Simulation summary

BaAg₂SnS₂Se₂ in C2, -1% (001) biaxial strain
functional: DFT (PBEsol)
volume: 25.4 Å³ per atom

antiperovskite Mn₃SnN in Pm3̄m
functional: DFT (PBEsol)
volume: 11.1 Å³ per atom

La₃As₂S in Immm
functional: vdW-DF3-opt1
volume: 27.5 Å³ per atom

TeSe₂ in C2
functional: r²SCAN+D3(BJ)
volume: 28.9 Å³ per atom

Mo₄CoSi in I422
functional: r2SCAN meta-GGA
volume: 14.1 Å³ per atom

TiSnSe4 in C2/m, +2.4% biaxial strain in the (100) plane
functional: r²SCAN+D3(BJ)
volume: 24.7 Å³ per atom

GaAlBAs₃ in P3m1, +1.5% (0001) biaxial strain
functional: SevenNet-0 (machine-learned potential)
volume: 20.4 Å³ per atom

VPtO₄ in I4₁md
functional: MACE-MPA-0 (machine-learned potential)
remark: not the ground state
volume: 10.8 Å³ per atom

Si₆GeSn₅ in P3m1
functional: r2SCAN meta-GGA
volume: 26.2 Å³ per atom

Sn₂SeS₃ in R3̄m
functional: r²SCAN+SOC
volume: 24.6 Å³ per atom

Cu₂O in Pn3̄m, +1% (110) biaxial strain
functional: r2SCAN meta-GGA
volume: 12.8 Å³ per atom
lab value: unstrained Cu2O (Pn-3m): volume = 12.96 Å³/atom (diffraction)

1T-HfS2 in P-3m1, -4.5% uniaxial strain along [11-20]
functional: PET-OMat-S+D3(BJ) (machine-learned potential)
volume: 20.9 Å³ per atom

InGaP₂ in P3m1
functional: GFN1-xTB (tight binding)
volume: 24.1 Å³ per atom

YNiP2 in I-4m2
functional: SevenNet-0 (machine-learned potential)
volume: 16.9 Å³ per atom

SrCaNI in P3̄m1
functional: DFT (PBEsol)
volume: 24.0 Å³ per atom

Ca2AsPS6 in R3, +1% biaxial strain in the (0001) plane
functional: vdW-DF3-opt2
volume: 24.3 Å³ per atom

GaBNP in P3m1, pressure: 2 GPa
functional: r²SCAN+D3(BJ)
volume: 11.7 Å³ per atom

1T-PdSe₂, uniaxial strain ε = -1% along [0001]
functional: r2SCAN meta-GGA
volume: 20.4 Å³ per atom
lab value: unstrained PdSe2 (Pbca): volume = 21.20 Å³/atom (diffraction)

Ti₆Ga₂C in P4/mmm, uniaxial strain ε = -1% along [001]
functional: HSE06 hybrid DFT
volume: 14.9 Å³ per atom

AgGa₃P₂Se₂ in P4̄m2
functional: r2SCAN meta-GGA
volume: 22.5 Å³ per atom

NaRhCl₆ in R3̄
functional: rMS-RPBEl
volume: 27.8 Å³ per atom

BaSrPt2Ge6 in Amm2
functional: SOGGA
volume: 20.4 Å³ per atom

Hf4ZnC2P in P-6m2
functional: AM05
volume: 15.4 Å³ per atom

NbCrMo in Imma
functional: r²SCAN+rVV10
volume: 15.4 Å³ per atom